- monoclinic ordered Ba0.5Ca0.5N2 (C2), under biaxial strain of -1% in the (001) plane: r²SCAN+D3(BJ) D(E) averaged from about 0.2 eV below to about 0.2 eV above EF 0.460 states/eV per atom
- tetragonal MgHf2Zr (P4mm): r²SCAN atomic volume 22.6 Å3/atom
- monoclinic N (C2/c): PBEsol+D3(BJ) theoretical electronic band gap 7.23 eV; vs experiment: N2 (Pa-3): optical gap 8.5 eV (film, 6 K, VUV absorption)
- tetragonal TaRh2Ga (I4/mmm): r²SCAN calculated density 12.92 g cm⁻³, ⟨dNN⟩ 2.711 Å, lattice constant a 4.005 Å, cell length c 7.312 Å, average distance from the Ta site to its 12 nearest neighbors 2.752 Å
- delafossite PtCoO2, pressure: 10 GPa: rSCAN D(E) averaged from about 0.2 eV below to about 0.2 eV above EF 0.125 states/eV per atom
- Cr3S2 (I4/mmm): optB86b-vdW theoretical electronic band gap 0.00 eV
- monoclinic PtAg2Cu3 (P2/m), lattice fixed to that of NiAg2Cu3: r²SCAN D(E) averaged from about 0.2 eV below to about 0.2 eV above EF 0.294 states/eV per atom
- tetragonal CuYGeS4 (I-4): GGA-PBEsol elastic modulus C13 22.35 GPa, elastic modulus C33 34.56 GPa, elastic modulus C44 21.36 GPa, Poisson's ratio (Hill) 0.251, longitudinal sound velocity vl (polycrystalline) 3.993 km/s, polycrystalline shear wave velocity 2.301 km/s
- tetragonal RbNaCdSe2 (I-4m2), lattice fixed to that of RbNaCdS2: HSE theoretical minimum direct energy gap 2.109 eV
- Ca2OSe (I-42d): HSE atomic volume 22.0 Å3/atom
- hexagonal LaInAl (P6_3/mmc): optPBE-vdW Hill-averaged shear modulus GH 40.01 GPa, E_VRH 97.24 GPa, elastic modulus C11 118.9 GPa, elastic modulus C12 30.39 GPa, elastic modulus C13 40.50 GPa, elastic modulus C33 66.37 GPa
- LiCaYF6 (P3): GGA-PBEsol softest optical mode frequency at q = 0 (negative if unstable) 135.5 1/cm, average ε∞ 2.506, polarization-averaged long-wavelength refractive index 1.583, birefringence n∥ − n⊥ relative to the optic axis 0.019
- 2H-SiC (P6_3mc), +3% shear deformation between [1-100] and [11-20]: DD-r²SCANH theoretical minimum direct energy gap 5.337 eV; vs experiment: unstrained SiC (3C, F-43m): smallest direct gap 6.0 eV (298 K)
- monoclinic LaAuSO2 (P2_1), -3.6% biaxial strain parallel to (001), zero out-of-plane strain: MACE-MPA-0 (machine-learned potential) strain energy Es 16.52 meV per atom, mean biaxial stress (tension positive) -3.899 GPa
- tetragonal Mg2Sc2Cu4B (I4/mmm): r²SCAN+SOC D(E) averaged from about 0.2 eV below to about 0.2 eV above EF 0.500 states/eV per atom
- BaPbWO6 (P312), at 2 GPa: HISS theoretical electronic band gap 3.32 eV
- Ca3PCl3 (Pm), on the lattice of Cd3PCl3: r²SCAN static k value 6.6
- tetragonal SrPd2P4 (I4/mmm): PET-OMat-S (machine-learned potential) bulk elastic modulus 93 GPa
- orthorhombic TaNbBi2O10 (Amm2): GGA-PBEsol atomic volume 18.1 Å3/atom
- anti-rutile Ti2N, uniaxial strain ∥ [110]: +0.75%: r²SCAN-L D(E) averaged from about 0.2 eV below to about 0.2 eV above EF 0.491 states/eV per atom, strain energy Es 0.706 meV per atom, uniaxial normal stress (compression negative) 2.697 GPa
- cubic antiperovskite Ba3SnN: PET-OMAD-S (machine-learned potential) softest optical mode frequency at q = 0 (negative if unstable) -96.29 1/cm
- rhombohedral RbNaLiP (R3m): r²SCAN+rVV10 theoretical electronic band gap 0.29 eV
- rhombohedral Ca2Pd3As (R-3m): r²SCAN+rVV10 atomic volume 18.5 Å3/atom
- tetragonal ordered Sn0.1Si0.9 (I-4): r²SCAN calculated density 2.896 g cm⁻³, ⟨dNN⟩ 2.377 Å, lattice constant a 8.762 Å, cell length c 5.549 Å, average distance from the Sn site to its 4 nearest neighbors 2.571 Å